Al2PAs (space group P-4m2) was studied in GGA-PBEsol, where its V/N equals 21.7 A^3/atom.

Within WC, GaBPAs (space group Pmm2, No. 25) is found to have a V/N of 16.6 A^3/atom.

IrSc₃O₆ (space group R3̄, No. 148) was studied in r²SCAN, where its V/N equals 11.8 A^3/atom.

ZnAgY₄ (space group P4/mmm, No. 123) was studied in r²SCAN, where its V/N equals 27.0 A^3/atom.

As measured, C6H4Br2S (P21/c) at ambient pressure has a volume of 14.62 Å³/atom (173 K, diffraction). C₆H₄Br₂S (space group P2₁/c, No. 14) (at p = 1 GPa) was studied in HSE06+D3, where its V/N equals 13.7 A^3/atom.

Experiment gives unstrained UNCl (P4/nmm) a volume of 17.97 Å³/atom (diffraction). Within GGA-PBEsol, UNCl (space group P4/nmm, No. 129) (uniaxial strain ε = +2% along [001]) is found to have a V/N of 17.1 A^3/atom.

Within r²SCAN, Zr₃HfO₈ (space group P1, No. 1) is found to have a V/N of 11.3 A^3/atom.

Within GGA-PBEsol, WMoBaO₆ (space group P312, No. 149) is found to have a V/N of 15.2 A^3/atom.

Within r²SCAN, Al₃Cu₃Ag₂Ni₂ (space group Cm, No. 8) (at p = 3 GPa) is found to have a V/N of 13.5 A^3/atom.

Within HSE, RbLiCuP (space group P21/m) is found to have a V/N of 24.3 A^3/atom.

Within r²SCAN, ZnLiNaS₂ (space group P3m1, No. 156) (+1.5% equibiaxial strain in (0001)) is found to have a V/N of 18.6 A^3/atom.

VNO₂F₆ (space group Cmmm, No. 65) was studied in rev-vdW-DF2, where its V/N equals 12.5 A^3/atom.

Al₂W₃Ta₂ (space group R3̄m, No. 166) was studied in SCAN, where its V/N equals 15.9 A^3/atom.

Ti3Sn (space group Pm-3m) (+1.6% biaxial strain in the (001) plane) was studied in r²SCAN, where its V/N equals 18.0 A^3/atom.

Within LDA, AlBN₂ (space group P3m1, No. 156) (+0.75% equibiaxial strain in (0001)) is found to have a V/N of 8.1 A^3/atom.

IrFeMn₄Ta₂ (space group Pm, No. 6) was studied in GGA-PBEsol (remark: not the ground state), where its V/N equals 12.9 A^3/atom.

Within LDA, SnHgSeTe (space group P6₃mc, No. 186) (at p = 3 GPa) is found to have a V/N of 27.9 A^3/atom.

HgCd₂MgS₄ (space group I4̄2m, No. 121) was studied in MACE-MPA-0 (machine-learned potential), where its V/N equals 25.6 A^3/atom.

Within HSE, Sc₄La₂As₂S (space group Cm, No. 8) (-1.6% equibiaxial strain in (001)) is found to have a V/N of 23.7 A^3/atom.

Cr₂MnSiSe₆ (space group R3, No. 146) (-2% equibiaxial strain in (0001)) was studied in MACE-MPA-0 (machine-learned potential), where its V/N equals 20.0 A^3/atom.

Within r2SCAN+D3(BJ), H₄Hg₂As₂BrCl (space group Pmm2, No. 25) is found to have a V/N of 21.0 A^3/atom.

Pd₅Ru (space group C2/m, No. 12) (uniaxial strain ε = -1.6% along [100]) was studied in r²SCAN, where its V/N equals 14.6 A^3/atom.

As measured, unstrained NbLaBa2O6 (C2/m) has a volume of 16.10 Å³/atom (diffraction). NbLaBa₂O₆ (space group C2/m, No. 12) (uniaxial strain ε = -1.5% along [010]) was studied in HSE, where its V/N equals 15.9 A^3/atom.

Within r2SCAN+rVV10, ZnMnZr₂ (space group P4/mmm, No. 123) (at p = 2.5 GPa) is found to have a V/N of 16.7 A^3/atom.